[HSE06] trigonal BaCdS2O8 (P321): calculated band-gap energy = 6.25 eV
[HSE06] KAuBr3 (C2/m): calculated band-gap energy = 1.25 eV
[r²SCAN+rVV10] tetragonal CuAgBr2 (P4/nmm): calculated band-gap energy = 0.53 eV
[an optimally tuned hybrid with spin-orbit coupling] chalcopyrite CuBS2: calculated band-gap energy = 2.88 eV [measured: band gap 3.61 eV (powder, UV-Vis diffuse reflectance)]
[r2SCAN] tetragonal CaSO4 (anhydrous calcium sulfate) (P42/mcm): calculated band-gap energy = 4.99 eV
[HSE06] orthorhombic ReP3 (Pnma): calculated band-gap energy = 0.55 eV
[r²SCANh] rhombohedral MoCrO3 (R-3): calculated band-gap energy = 2.08 eV
[r²SCANh] tetragonal TiPb2GeO6 (P4mm): calculated band-gap energy = 3.02 eV
[r2SCAN] cubic PtRbCs (F-43m): calculated band-gap energy = 1.73 eV
[HSE06] orthorhombic ZnBaSb2 (Imm2): calculated band-gap energy = 0.00 eV
[DD-r²SCANH with spin-orbit coupling] monoclinic Cu5LuS4 (P2/m): calculated band-gap energy = 2.14 eV
[HSE06] orthorhombic Ba2PoO4 (Cmce): calculated band-gap energy = 0.99 eV
[PBE] monoclinic Cu3Sr2O6 (C2/m): calculated band-gap energy = 0.00 eV
[HSE06] tetragonal RhSr2H5 (I4mm): calculated band-gap energy = 1.12 eV
[HSE06] Re3SiAs6 (Fmm2): calculated band-gap energy = 1.48 eV
[r2SCAN] monoclinic CdMgCa4Sb4 (Cm): calculated band-gap energy = 0.88 eV
[HSE06] tetragonal AuTlS2 (P4/mbm): calculated band-gap energy = 0.58 eV
[HSEsol] rhombohedral Cu3Na2CsP2 (R-3m): calculated band-gap energy = 1.08 eV
[HSE06] hexagonal LiMnBO3 (lithium manganese borate) (P-6): calculated band-gap energy = 4.17 eV
[r2SCAN] tetragonal CoW (P4/mmm): calculated band-gap energy = 0.00 eV
[HSE06] trigonal ZnPb2F6 (P-3m1): calculated band-gap energy = 5.60 eV
[HSE06] orthorhombic SrSiF6 (strontium silicofluoride) (Cmc21): calculated band-gap energy = 10.17 eV
[HSE06] AuAlO2 (I41/a): calculated band-gap energy = 1.28 eV
[r²SCAN+U+rVV10] trigonal NaNiPO4·3H2O (P3): calculated band-gap energy = 4.64 eV